Simulation summary

With PBE, we obtain for technetium(VI) oxide (space group Pm-3m, No. 221) a ν (Hill average) of 0.269, a polycrystalline longitudinal sound velocity of 9.011 km/s, a vt (polycrystal) of 5.062 km/s and a θD from elastic constants of 708.0 K. Calculations on CaPt2 (space group Fd-3m, No. 227) (lattice fixed to that of CaAl2) with r²SCAN yield a ν (Hill average) of 0.287, a polycrystalline longitudinal sound velocity of 3.321 km/s, a vt (polycrystal) of 1.816 km/s and a θD from elastic constants of 217.7 K. Measurements on Cu2O (Pn-3m) find a Poisson's ratio of 0.453 (Cu2O type, 293 K, Hill average from single-crystal elastic constants, ultrasonic pulse), a longitudinal speed of sound of 4.5 km/s (single crystal) and a Debye temperature of 182 K (298 K, from Debye-Waller factor, using heavy-atom mass only, X-ray diffraction). With r2SCAN+D4, we obtain for cuprite (red copper oxide) a ν (Hill average) of 0.476, a polycrystalline longitudinal sound velocity of 4.770 km/s, a vt (polycrystal) of 1.023 km/s and a θD from elastic constants of 149.1 K. As measured, FeSi (P213) has a Debye temperature of 690 K (from elastic constants, ultrasonic elastic constants). With LAK, we obtain for ε-iron monosilicide a ν (Hill average) of 0.218, a polycrystalline longitudinal sound velocity of 8.559 km/s, a vt (polycrystal) of 5.142 km/s and a θD from elastic constants of 763.5 K. With PBE, we obtain for pyrochlore Lu2O7Zr2 (space group Fd-3m, No. 227) a ν (Hill average) of 0.275, a polycrystalline longitudinal sound velocity of 6.184 km/s, a vt (polycrystal) of 3.444 km/s and a θD from elastic constants of 485.2 K. As measured, Ag (Fm-3m) has a Poisson's ratio of 0.38 (fcc), a longitudinal speed of sound of 3600 m/s (typical value), a transverse speed of sound of 1.59 km/s (293 K, isotropic solid) and a Debye temperature of 215 K (fcc). With optB86b-vdW, we obtain for fcc metallic silver a ν (Hill average) of 0.363, a polycrystalline longitudinal sound velocity of 3.803 km/s, a vt (polycrystal) of 1.763 km/s and a θD from elastic constants of 229.5 K. Calculations on NbSiTa (space group P3m1, No. 156) with PBE yield a ν (Hill average) of 0.389, a polycrystalline longitudinal sound velocity of 4.745 km/s, a vt (polycrystal) of 2.022 km/s and a θD from elastic constants of 260.9 K. Calculations on NiPSc (space group F-43m, No. 216) with WC yield a ν (Hill average) of 0.272, a polycrystalline longitudinal sound velocity of 6.971 km/s, a vt (polycrystal) of 3.901 km/s and a θD from elastic constants of 526.5 K. With PBEsol, we obtain for ordered In0.75Ga0.25P (space group P-43m, No. 215) a ν (Hill average) of 0.282, an estimated Vickers hardness (empirical correlation) of 5.421 GPa, a polycrystalline longitudinal sound velocity of 5.037 km/s, a vt (polycrystal) of 2.776 km/s and a θD from elastic constants of 319.4 K. In experiments on Si3N4 (phase not stated), the Poisson's ratio is 0.27, the Knoop hardness is 1720 kgf/mm², the longitudinal speed of sound is 11290 m/s, or 11.29 km/s (ceramic, hot isostatically pressed, acoustic microscopy pulse echo), the transverse speed of sound is 6204 m/s (ceramic) and the Debye temperature is 1248 K. With PBEsol, we obtain for willemite-II trisilicon tetranitride a ν (Hill average) of 0.264, an estimated Vickers hardness (empirical correlation) of 22.09 GPa, a polycrystalline longitudinal sound velocity of 11.48 km/s, a vt (polycrystal) of 6.501 km/s and a θD from elastic constants of 1012 K. In the lab, Sb (R-3m) shows a Poisson's ratio of 0.251. With PBEsol, we obtain for simple cubic elemental antimony a ν (Hill average) of 0.335. With LDA, we obtain for Cu3Au-type Ir3Sc a ν (Hill average) of 0.303, a polycrystalline longitudinal sound velocity of 5.124 km/s, a vt (polycrystal) of 2.724 km/s and a θD from elastic constants of 372.1 K. Calculations on Sr2RuFeO6 (space group Fm-3m) with r²SCAN yield a ν (Hill average) of 0.268, a polycrystalline longitudinal sound velocity of 7.095 km/s, a vt (polycrystal) of 3.993 km/s and a θD from elastic constants of 575.6 K. As measured, KI (Fm-3m) has a Poisson's ratio of 0.289 (rock salt, single crystal, 295 K, Hill average of single-crystal constants, ultrasonic pulse), a longitudinal speed of sound of 2.62 km/s (at 298 K), a transverse speed of sound of 1.387 km/s (rock salt, single crystal, 298 K, Hill average of single-crystal constants, ultrasonic pulse) and a Debye temperature of 132 K (rocksalt, calorimetric, low-temperature limit). Calculations on KI (space group Fm-3m) with PBEsol yield a ν (Hill average) of 0.285, a polycrystalline longitudinal sound velocity of 2.524 km/s, a vt (polycrystal) of 1.384 km/s and a θD from elastic constants of 131.2 K. As measured, LaSb (Fm-3m) has a Debye temperature of 211 K. Calculations on NaCl-type lanthanum monoantimonide with PBEsol yield a ν (Hill average) of 0.270, a polycrystalline longitudinal sound velocity of 3.951 km/s, a vt (polycrystal) of 2.220 km/s and a θD from elastic constants of 226.4 K. With rSCAN, we obtain for L12 TiPd3 (space group Pm-3m) a ν (Hill average) of 0.295, a polycrystalline longitudinal sound velocity of 5.632 km/s, a vt (polycrystal) of 3.035 km/s and a θD from elastic constants of 411.2 K. Calculations on HfO4Sn (space group P-421m, No. 113) with r²SCAN (remark: doubtful: two programs disagree under PBEsol) yield a ν (Hill average) of 0.297 and a polycrystalline longitudinal sound velocity of 6.645 km/s. As measured, Ge3N4 (Fd-3m) has a nanoindentation hardness of 31 GPa (polycrystal, nanoindentation). Calculations on γ-Ge3N4 (space group Fd-3m) with PBE yield a ν (Hill average) of 0.201, an estimated Vickers hardness (empirical correlation) of 23.87 GPa, a polycrystalline longitudinal sound velocity of 8.165 km/s, a vt (polycrystal) of 4.995 km/s and a θD from elastic constants of 755.7 K. Calculations on vacancy-ordered double perovskite cesium hexachlorotungstate(IV) with PBE yield a ν (Hill average) of 0.285, a polycrystalline longitudinal sound velocity of 2.034 km/s, a vt (polycrystal) of 1.116 km/s and a θD from elastic constants of 115.9 K. As measured, CdTe (F-43m) has a Poisson's ratio of 0.41 (zincblende), a longitudinal speed of sound of 3.35 km/s (zincblende), a transverse speed of sound of 1.7 km/s (zincblende, 300 K) and a Debye temperature of 160 K (zincblende, calorimetric, low-temperature limit). Calculations on zinc-blende cadmium(II) telluride (space group F-43m, No. 216) with PBE yield a ν (Hill average) of 0.333, a polycrystalline longitudinal sound velocity of 3.118 km/s, a vt (polycrystal) of 1.562 km/s and a θD from elastic constants of 157.3 K. Calculations on Ca3O4Ta (space group Pm-3m, No. 221) (lattice fixed to that of Ca3VO4) with PBEsol yield a ν (Hill average) of 0.254, a polycrystalline longitudinal sound velocity of 6.520 km/s, a vt (polycrystal) of 3.746 km/s and a θD from elastic constants of 535.3 K. Calculations on ZrVF6 (space group Fm-3m) with r²SCAN yield a ν (Hill average) of 0.321. With PBEsol, we obtain for Sc3BBi (space group Pm-3m) a ν (Hill average) of 0.189, a polycrystalline longitudinal sound velocity of 5.402 km/s, a vt (polycrystal) of 3.345 km/s and a θD from elastic constants of 405.6 K. As measured, Sn (Fd-3m) has a Debye temperature of 210 K (gray). As measured, Sn (I41/amd) has a Poisson's ratio of 0.36, a Vickers hardness of 5 kgf/mm² and a transverse speed of sound of 1.594 km/s (293 K). As measured, Sn (tetragonal, I41/amd) has a longitudinal speed of sound of 3293 m/s (polycrystal). Calculations on alpha-Sn (space group Fd-3m) with WC yield a ν (Hill average) of 0.280, an estimated Vickers hardness (empirical correlation) of 3.324 GPa, a polycrystalline longitudinal sound velocity of 3.599 km/s, a vt (polycrystal) of 1.990 km/s and a θD from elastic constants of 200.9 K.